With DFT (PBEsol), we obtain for the gallium aluminum phosphide Ga5AlP6 (P3m1) a ρ_calc of 3.857 g/cc, a ⟨dNN⟩ of 2.354 Å, a lattice constant a of 3.836 Å, a lattice parameter c of 18.96 Å and an average distance from the P site to its 4 nearest neighbors of 2.356 Å.

Calculations on zinc metavanadate (C2) with r2SCAN meta-GGA yield an effective mass of electrons of 3.72 m0.

Calculations on the cesium tin lead bromide Cs4SnPb3Br12 (Im-3m) with LAK yield a ΔHf of -1.6 eV per atom.

Calculations on Cd2SeTe (P-4m2) ((001) in-plane biaxial strain of +3%) with PET-MAD-S 1.6 (machine-learned potential) (remark: without LO-TO splitting) yield a highest-frequency Γ mode without LO–TO splitting of 156 cm^-1.

Calculations on ZnO (F-43m) (+3.6% shear strain between [001] and [110]) with DFT (PBE) yield an effective mass of electrons of 0.13 m0. Measurements on unstrained ZnO (hexagonal (C6v), P63mc) find an electron mass of 0.28 m_e (single crystal).

Calculations on Ru6AgNi (P-6m2) with DFT-LDA yield a density of electronic states g(E) within roughly 0.2 eV on either side of the Fermi level of 1.529 states/eV per atom.

With DFT-LDA, we obtain for the indium gallium selenide InGa3Se4 (P3m1) a harmonic mean of the directional hole effective masses of 0.121 m0.

With HSE06@PBE, we obtain for MoSeS (P-3m1) (-0.8% biaxial strain in the (0001) plane) a calculated energy band gap of 1.2 eV. In experiments on MoSeS (Janus 1H monolayer, P3m1), the optical gap is 1.75 eV (monolayer, 77 K, photoluminescence).

Calculations on Ba3HfTi2O9 (Pmm2) (+1.6% biaxial strain in the (001) plane) with r2SCAN meta-GGA yield a calculated Eg^dir of 2.838 eV.

Calculations on zirconium oxysulfide (P3m1) with vdW-DF yield an elastic stiffness coefficient c13 of 15.61 GPa, an elastic stiffness coefficient c33 of 25.49 GPa and an elastic stiffness coefficient c44 of 6.14 GPa.

With DFT (PBE), we obtain for n = 2 Ruddlesden–Popper O7Sr3Ti2 (uniaxial [110] strain of -2.4%) a calculated Eg^dir of 2.158 eV.

Calculations on the Pd-Au-Sn compound Pd3Au3Sn2 (P-6m2) with optB86b-vdW yield a calculated energy band gap of 0.0 eV.

With DFT (PBEsol), we obtain for silver lanthanum tungstate (C2/m) (biaxially strained by -3% in the (001) plane, cell otherwise fixed) a strain energy per atom of 17.55 meV/atom and a ⟨σ∥⟩ (tension positive) of -6.877 GPa.

With DFT (PBE), we obtain for the strontium tin lead oxide Sr6SnPbO2 (P4/mmm) (ordered, space group P4/mmm, 67% unlike pairs) a volume per atom of 28 Å3/atom.

With DFT-LDA, we obtain for beta-quartz germanium oxide (pressure: 9 GPa) a volumetric strain of -10.84 %.

Calculations on fluorite-type SrCl2 (Fm-3m) with DFT (PBE) yield a static dielectric constant ε0 of 9. When it is measured, the static permittivity is 9.19 (298 K).